Calculated properties

HSE06 run on Al2SnTe (space group I-42d) finished: volume = 30 Å3/atom
r²SCAN+rVV10 run on ZnCd2Se3 (space group P3m1) finished: volume = 26 Å3/atom
r2SCAN run on AlCuNiZr (space group P-6m2) finished: volume = 15 Å3/atom
PBEsol run on Ca3Al2Si2 (space group Immm) finished: volume = 24 Å3/atom [expt.: volume = 23.85 Å³/atom (diffraction)]
vdW-DF2 run on zirconium disilicide (space group P21/m) finished: volume = 18 Å3/atom [expt.: ZrSi2 (Cmcm): volume = 16.79 Å³/atom (diffraction)]
r2SCAN run on AgZnCuY3 (space group I4/mmm) finished: volume = 22 Å3/atom
SevenNet-0 (machine-learned potential) run on PbSnTe2 (space group P4/mmm) finished: volume = 34 Å3/atom
MS2 run on ordered Ga0.25Al0.75As0.5Sb0.5 (space group Pm) finished: volume = 26 Å3/atom
PET-OMat-S (machine-learned potential) run on Pt6IrFe (space group I4/mmm) finished: volume = 15 Å3/atom
r2SCAN run on RuNb2Ta2 (space group C2/m) finished: volume = 17 Å3/atom
HISS run on Ba2SrGaO (space group P4/mmm) finished: volume = 30 Å3/atom
r2SCAN run on InCu4Mn (space group P63mc) finished: volume = 14 Å3/atom
HSE06+D3(BJ) run on 1T-palladium diselenide finished: volume = 19 Å3/atom [expt.: PdSe2 (Pbca): volume = 21.20 Å³/atom (diffraction)]
PBEsol run on SiCo3Ge2 (space group P6/mmm) finished: volume = 13 Å3/atom
PBEsol run on K2Li2ThS4 (space group C2/m) finished: volume = 24 Å3/atom
HSE06 run on BeTl2SiTe4 (space group I-42m) finished: volume = 30 Å3/atom
MACE-MPA-0 (machine-learned potential) run on stannite copper cadmium germanium selenide finished: volume = 24 Å3/atom
PBEsol run on AlPd3 (space group P4/mbm) finished: volume = 14 Å3/atom
r²SCAN+D3(BJ) run on zinc(II) oxide (space group Pnma) finished: volume = 12 Å3/atom [expt.: ZnO (P63mc): volume = 11.90 Å³/atom (293 K, diffraction)]
PBEsol run on HgBe3TeS3 (space group R3m) finished: volume = 19 Å3/atom
r2SCAN run on Pt3Cu4 (space group C2/m) finished: volume = 13 Å3/atom
PET-OMat-S (machine-learned potential) run on Hf6Co4Cu5Au (space group Amm2) finished: volume = 16 Å3/atom
MACE-MPA-0 (machine-learned potential) run on Al2NiCo5Nb4 (space group Amm2) finished: volume = 13 Å3/atom
PBEsol run on In3Ga2P3Sb2 (space group F222) (remark: doubtful: it relaxed to a cell whose proportions differ from the given one's by over 8%) finished: volume = 27 Å3/atom
SevenNet-0 (machine-learned potential) run on PdIrTa10 (space group P-1) finished: volume = 18 Å3/atom
PET-OMat-S (machine-learned potential) run on Ga4NP3 (space group P3m1) finished: volume = 19 Å3/atom
EAM (force field) run on Ni5Pt4 (space group I4/mmm) finished: volume = 12 Å3/atom
PBEsol run on Pt2NiCo5Fe6 (space group Amm2) finished: volume = 12 Å3/atom
PBEsol run on Au3Ag3CuPd (space group C2) (remark: doubtful: it relaxed to a cell whose proportions differ from the given one's by over 8%) finished: volume = 16 Å3/atom
PBEsol run on Al3GaBAs5 (space group Imm2) finished: volume = 21 Å3/atom
SevenNet-l3i5 (machine-learned potential) run on Zn3Ni2Ba (space group Cmcm) finished: volume = 18 Å3/atom
PET-OMat-S (machine-learned potential) run on AlBa2LiS4 (space group P21/m) finished: volume = 25 Å3/atom